formula; symmetry; case; method; V/N [Å^3/atom]; measured
Cs3BrI2; C2/m; at 1.5 GPa; PET-OMAD-S (machine-learned potential); 39; -
In8TeSSe6; Cm, #8; -; PBE+D3(BJ); 30; -
Li3V6O13; C2/m, #12; -; PBE+U; 11; volume 10.53 Å³/atom (295 K, diffraction)
SiPb; I-4m2, #119; -; PBE; 25; -
ZrTi2VSi4; Pmmm, #47; -; LDA; 14; -
MnPd2; Pnma, #62; (001)-plane biaxial strain: -2%; PBEsol; 14; -
SnCuO2; P4mm, #99; -; r²SCAN+D3(BJ); 16; -
BaCrSb2; I4/mmm, #139; uniaxial [001] strain of -0.8%; PET-OMat-S (machine-learned potential); 31; -
HfTi3O8; C222, #21; uniaxial [010] strain of +2.4%; LDA; 12; -
V2Se5; I4/mmm; at 1.5 GPa; LDA; 32; -
zirconium trisulfide; P21/m, #11; -; rev-vdW-DF2; 21; -
LT-TiPtGe; -; uniaxial [001] strain of +2.4%; PET-OMAD-S (machine-learned potential); 17; -
L12 Ni3Ge; Pm-3m; -; PBEsol; 11; -
rutile germania; -; (001)-plane biaxial strain: -1.2%; rigid-ion Morse (force field); 9; unstrained GeO2 (P42/mnm): volume 9.22 Å³/atom (diffraction)
GeSi5; I-4m2; -1.5% biaxial strain in the (110) plane; PET-MAD-S 1.6 (machine-learned potential); 20; -
Pb2HfSnO6; I4mm; -; PBEsol; 14; -
WAsBr; P-6m2, #187; -; PBE+D3(BJ); 20; -
Li2BiAsO6; P4/m, #83; at a pressure of 6 GPa; PBE; 11; -
WMo; Cmmm, #65; (100)-plane biaxial strain: -2%; PBE; 16; -
Sn4S5Se3; Cm, #8; Cm site ordering, fraction of unlike pairs = 50%; LDA; 23; -
tetragonal perovskite SrNbO3; I4/mcm, #140; at a pressure of 2.5 GPa; PET-OMat-S (machine-learned potential); 13; SrNbO3 (Pnma) at ambient pressure: volume 13.07 Å³/atom (diffraction)
cassiterite (stannic oxide); -; -; r2SCAN; 12; volume 11.92 Å³/atom (diffraction)
In3GaSe4; P3m1; -2% biaxial strain in the (0001) plane; PBE+D3(BJ); 27; -
InB3N2As2; Imm2, #44; -; LDA; 15; -